Simulation summary

## YPdAl5 in P4/mmm, #123, zinc substitutional on palladium (Zn_Pd), 1-in-4 replacement
DFT (PBEsol) results
density of states N(E) averaged over approximately EF ± 0.4 eV: 0.329 states/eV per atom

## TiTa4Mo5 in P4/mmm, (110) surface, 9.0 Å film
EAM (force field) results
surface formation energy: 2.07 J/m2

## RbBS3 in P21/c, K substituting for Rb, 1 in 8
r2SCAN+rVV10 results
remark: doubtful: it includes the strain energy of another functional's geometry
substitutional energy: 0.15 eV

## MgCd2Hg2Te5 in Cm, Au substituting for Hg (site 1 of 2), 1 in 6
HSE06 hybrid DFT results
calculated widest gap in the density of states around EF: 0.959 eV
calculated energy of the lowest unoccupied state relative to the highest occupied state: 0.000 eV

## Sc3IrRh2Sn3 in P-62m, #189
DFT (PBEsol) results
minimum optical phonon frequency ω_min at the Γ point (imaginary modes negative): 89.47 cm-1

## BaWO4 in C2/c, #15
DFT (PBEsol) results
remark: doubtful: it relaxed to a cell whose proportions differ from the given one's by over 8%
calculated widest gap in the density of states around EF: 4.610 eV
calculated energy of the lowest unoccupied state relative to the highest occupied state: 4.610 eV

## pyrite-type PdSe2
r2SCAN meta-GGA results
a-axis lattice constant: 6.236 Å

## GeO2 in Ima2, Sn substituting for Ge, 25% Sn
HISS results
calculated widest gap in the density of states around EF: 6.254 eV
calculated energy of the lowest unoccupied state relative to the highest occupied state: 6.254 eV
observed: undoped GeO2 (amorphous): optical gap 5.63 eV

## Y2ScAg in P4/mmm, Cd substituting for Sc, 1 in 8
r2SCAN meta-GGA results
a-axis lattice constant: 3.575 Å
lattice parameter c: 8.233 Å
⟨d⟩ from the doped site to its 12 NNs: 3.450 Å
atomic volume change ΔΩ/Ω0: -1.190 %

## Be2SeTe in I-42d
GLLB-SC results
calculated Eg^dir: 3.491 eV

## ordered In0.8Al0.2P0.2Sb0.8 in Imm2, #44, (100) facet, film thickness 4.4 Å
HSE06 hybrid DFT results
calculated Eg^dir: 1.873 eV

## BaVAsO6 in P312, #149
WC results
remark: doubtful: it includes the strain energy of another functional's geometry
formation energy per atom: -2.13 eV per atom

## NbSeSI2 in P-1, #2, two-dimensional crystal, 1L nanosheet
rVV10 results
formation energy per atom: -0.74 eV per atom

## BiInS3 in Pnma, (001) surface, 19.5 Å film
HISS results
calculated band gap Eg: 2.74 eV
observed: BiInS3 (Pnma): band gap 1.3 eV (film, 500 nm, optical absorption)

## NaCrSe2 in R3m, #160, chlorine substitutional on selenium (Cl_Se) (site 2 of 2), 1-in-14 replacement
optB88-vdW results
net spin magnetization integrated over the cell: 22 μ_B
max. atomic spin moment ms: 3.400 μ_B

## Li2SeI6 in R-3, #148, two-dimensional crystal, 2 ML
HSE06+D3 results
calculated band gap Eg: 2.58 eV

## Sc6Sb3AsSe2 in C2/m, #12, (010) facet, film thickness 17.7 Å
HSE06 hybrid DFT results
density of states N(E) averaged over approximately EF ± 0.2 eV: 0.316 states/eV per atom

## InSb-IV in Cmcm, #63, silver substitutional on indium (Ag_In) (site 2 of 2), 1-in-12 replacement
r2SCAN meta-GGA results
remark: doubtful: this method may have relaxed the cell to another structure than the given one
substitutional energy: 0.62 eV

## Ag3GeS4 in Pmn21, #31
DFT (PBEsol) results
θD^el: 196.0 K

## TaRh2Ni in I4/mmm, (100) surface, 5.8 Å film
DFT (PBEsol) results
vacuum work function: 4.64 eV

## ordered GaP0.25As0.75 in Amm2, #38, neutral vacant phosphorus site (Va_P), simulation box of 32 atoms
DFT-LDA results
remark: doubtful
net spin magnetization integrated over the cell: 0.395 μ_B
max. atomic spin moment ms: 0.035 μ_B

## InGa3Se4 in P2/m, sheet, 2 layers
DFT-LDA results
calculated band gap Eg: 1.21 eV

## Pt3TaTeSe7 in Pm, #6, two-dimensional crystal, 1L nanosheet
HSE06+D3(BJ) results
density of states N(E) averaged over approximately EF ± 0.2 eV: 0.260 states/eV per atom

## K2ScSbTe4 in P2/m, #10
DFT-LDA results
volume per atom: 32.0 Å3/atom

## ordered PdSe0.75S1.25 in P3m1, #156
HSE06+D3(BJ) results
volume per atom: 17.0 Å3/atom

## BaSr2Zn in C2/m, #12, cadmium substitutional on zinc (Cd_Zn), 1-in-8 replacement
r2SCAN meta-GGA results
density of states N(E) averaged over approximately EF ± 0.4 eV: 0.970 states/eV per atom

## WCr5 in C2/m, #12, (110) facet, film thickness 11.0 Å
HSE12s results
remark: doubtful: it includes the strain energy of another functional's geometry
surface formation energy: 4.03 J/m2

## Ag2SnSTe2 in Cmc21, #36, (100) facet, film thickness 13.2 Å
rev-vdW-DF2 results
calculated band gap Eg: 0.37 eV

## CaCu4Zn4 in I4/m, #87, (101) facet, film thickness 7.6 Å
HSE06 hybrid DFT results
vacuum work function: 3.94 eV

## Y5SiSe5 in C2/m, (010) surface, 8.5 Å film
r2SCAN meta-GGA results
mean NN distance: 2.812 Å
slab thickness between the outermost nuclei: 6.513 Å
shortest interatomic distance: 2.731 Å

## Na2WO4 in I41/amd, #141, niobium substitutional on tungsten (Nb_W), 1-in-4 replacement
DFT-LDA results
net spin magnetization integrated over the cell: 1 μ_B
max. atomic spin moment ms: 0.221 μ_B

## ScInTe3 in Cc, Y substituting for Sc, 1 in 6
PBE0 results
calculated widest gap in the density of states around EF: 1.818 eV
calculated energy of the lowest unoccupied state relative to the highest occupied state: 1.818 eV